Simulation summary

1. GeI2 (R-3m), sheet, 1 layer: r2SCAN+rVV10 calculated band gap 2.4 eV [measured: bulk GeI2 (P-3m1): band gap 2.59 eV (optical measurement)]
2. FeSO4 (Pmn21): r²SCAN (remark: not the ground state) calculated band gap 1.1 eV
3. NSnTi2, (11-20)-oriented film, thickness t ≈ 8 Å (ordered-cell indices), Pb substitution at the outermost Sn sites: HSE06 calculated band gap 0.0 eV
4. AgSScSe2Sr (Cmcm): r2SCAN+D3(BJ)-ATM calculated band gap 1.3 eV
5. Ga5Ti2(100) surface (P4/mbm), t_film = 13.6 Å: HSE06 calculated band gap 0.0 eV
6. PdRh4(001) surface (Immm), t_film = 20.2 Å: vdW-DF3-opt1 calculated band gap 0.0 eV
7. Mo6Ta2W(100) surface (C2/m), t_film = 12.2 Å: r2SCAN+SOC calculated band gap 0.0 eV
8. Al4AuBa2Pt(010) surface (Amm2), t_film = 8.5 Å: r²SCAN calculated band gap 0.0 eV